DFT results

Ba2SrTi3O9 [Amm2] was studied in DFT (PBEsol), where its volume equals 12 Å³/atom.

Within DFT (PBE), Ta5NbN3 [Cm, #8] (under biaxial strain of +1% in the (001) plane) is found to have a volume of 14 Å³/atom.

Within DFT (PBEsol), ordered In0.2Ga0.8As [R3m, #160] is found to have a volume of 24 Å³/atom.

Ca3SiGe5 [R3, #146] was studied in DFT (PBE), where its volume equals 23 Å³/atom.

Within DFT (LDA), GaAl5P3Sb3 [Cm] (+1% uniaxial strain along [010]) is found to have a volume of 24 Å³/atom.

Within DFT (PBE), MgCu2-type BaPd2 is found to have a volume of 22 Å³/atom.

Within PBE+U, KMnInF6 [Imma, #74] is found to have a volume of 19 Å³/atom.

Within SevenNet-l3i5 (machine-learned potential), TaNbO5 [P1, #1] (ordered, space group P1, 33% unlike pairs) (remark: doubtful: the cells may differ in a second way, such as a distortion that only some of them made, so their differences needn't come from the stated change) is found to have a volume of 14 Å³/atom.

Within DFT (LDA), ordered NbAs0.25P0.75 [Cm, #8] (under biaxial strain of +2% in the (001) plane) is found to have a volume of 16 Å³/atom.

LaHgGa [P-6m2] was studied in SevenNet-0 (machine-learned potential), where its volume equals 26 Å³/atom.

ordered Sn0.1Si0.4Ge0.5 [I-4m2, #119] (under biaxial strain of -1.2% in the (001) plane) was studied in GFN1-xTB (tight binding), where its volume equals 24 Å³/atom.

Experiment gives HfN (Fm-3m) a volume of 11.53 Å³/atom (diffraction). rock-salt HfN [Fm-3m] was studied in DFT (PBE), where its volume equals 12 Å³/atom.

Within Stillinger-Weber (force field), ordered CdSe0.5Te0.5 [P2, #3] is found to have a volume of 29 Å³/atom.

As measured, Mn2Sb (P4/nmm) has a volume of 18.17 Å³/atom (diffraction). tetragonal Mn2Sb was studied in DFT (PBE) (remark: not the ground state), where its volume equals 16 Å³/atom.

Ca3Ag3P2As [P-6, #174] (-1% uniaxial deformation along [1-100]) was studied in DFT (PBEsol), where its volume equals 20 Å³/atom.

B2 CoTi [Pm-3m, #221] was studied in DFT (LDA) (remark: doubtful), where its volume equals 12 Å³/atom.

As measured, MgS (Fm-3m) at ambient pressure has a volume of 17.61 Å³/atom (diffraction). Within PBEsol+D3(BJ)-ATM, rock-salt MgS [Fm-3m, #225] (pressure: 2.5 GPa) is found to have a volume of 16 Å³/atom.

Within MACE-MPA-0 (machine-learned potential), MoNbN2 [I41/amd, #141] is found to have a volume of 11 Å³/atom.

Na2Cd3Te4 [P-43m, #215] (pressure: 1 GPa) was studied in PBE+D3(BJ), where its volume equals 32 Å³/atom.

As measured, NbO2 (I41/a) at ambient pressure has a volume of 11.72 Å³/atom (diffraction). Within DFT (PBEsol), rutile NbO2 (pressure: 3 GPa) is found to have a volume of 12 Å³/atom.

Ti2PtCo [P4/mmm, #123] was studied in RPBE, where its volume equals 15 Å³/atom.

HfSn3O8 [P2/m] was studied in DFT (PBE), where its volume equals 13 Å³/atom.

ordered Sn0.2Ge0.8 [R3m, #160] (under biaxial strain of +1.2% in the (010) plane) was studied in GFN1-xTB (tight binding), where its volume equals 26 Å³/atom.

TiRuO3 [R3c, #161] (pressure: 2.5 GPa) was studied in DFT (PBEsol), where its volume equals 10 Å³/atom.